DFT results

ScZnPO in R-3m by MACE-MPA-0+D3(BJ) (machine-learned potential) => shear modulus (Hill average) 53.92 GPa, Young's modulus (Hill average) 140.8 GPa, elastic constant C11 196.1 GPa, elastic constant C12 95.69 GPa, elastic constant C13 73.92 GPa, elastic constant C33 206.2 GPa
TlCaRhI6 (thallium calcium rhodium iodide) in P312 by HSE => density 4.870 g/cm³, mean distance to the nearest neighbour 2.833 Å, lattice constant a 7.623 Å, lattice constant c 7.513 Å, mean distance from the Ca site to its 6 nearest neighbours 3.120 Å
ordered In0.2Al0.8P0.2As0.8 in Cm by vdW-DF-C09 => theoretical band gap 1.38 eV
Cu3Ti-type Cu3Sn, (001) biaxial strain, ε = +1.6% by HSE => theoretical band gap 0.00 eV [experiment: unstrained Cu3Sn (Cmcm): band gap 0 eV (metallic, no gap)]
SrCaAu2Ga2 in P-3m1, +0.75% uniaxial strain along [1-100] by GGA-PBEsol => lowest optical phonon at the zone centre (negative if imaginary) 56.99 cm⁻¹
CV2 in P-3m1, +3.6% shear deformation between [0001] and [1-100] by GFN1-xTB (tight binding) (remark: without LO-TO splitting) => highest zone-center phonon 430 cm-1
Ag3C3N3Te2S in Cm by GGA-PBEsol (remark: doubtful: it relaxed to a cell whose proportions differ from the given one's by over 8%) => electron effective mass 0.35 m_e
TiMo2Si2C5 in R3m, (0001) biaxial strain, ε = +1% by PET-OMAD-S (machine-learned potential) => lowest optical phonon at the zone centre (negative if imaginary) 39.24 cm⁻¹
CaCuO2 (calcium copper oxide) in P4/mmm, uniaxially strained by -1% along [100] by MS-PBEl => volume 12.1 Å³/atom
In3Ge (indium germanide) in I4/mmm by r²SCAN => formation energy 0.17 eV/atom
TiGaAl intermetallic in P-6m2, same cell size and shape as ScGaAl by PBEsol+DMFT => largest lasting moment of a d shell in the paramagnet 0.304 μB, largest instantaneous moment of a d shell 1.712 μB, mass enhancement of the quasiparticles 1.285
Ba2SrLa4O9 (barium strontium lanthanum oxide) in R3 by DD-RSH-CAM => theoretical band gap 5.85 eV